First-principles data

C<sub>2</sub>Cl<sub>4</sub>S<sub>2</sub> (space group P2<sub>1</sub>/c) by GW (G0W0 from PBEsol) => calculated smallest direct gap 5.020 eV
PbB<sub>2</sub>SnO<sub>6</sub> (space group R-3) by LDA => calculated smallest direct gap 3.893 eV
Cd<sub>2</sub>MgS<sub>2</sub>Se (space group I-4m2), +2.4% biaxial strain parallel to (001), zero out-of-plane strain by HSE06 => calculated smallest direct gap 2.274 eV
InAlSb2 (space group P-4m2), +1.6% biaxial strain in the (001) plane, other dimensions held by LDA => calculated smallest direct gap 0.160 eV
CaAg2SiSTe3 (space group Cm) by r²SCANh+SOC => calculated smallest direct gap 2.188 eV
LaScO3 (space group P63/mmc) by r²SCAN+D3(BJ) => calculated smallest direct gap 3.862 eV [lab value: LaScO3 (Pnma): band gap 6.0 eV (onset of optical conductivity)]
AlGa<sub>2</sub>ScN<sub>4</sub> (space group Pmm2), +3% [100] uniaxial strain by r2SCAN => calculated smallest direct gap 3.180 eV
BaFrF<sub>3</sub> (space group R3c) by LAK => calculated smallest direct gap 5.730 eV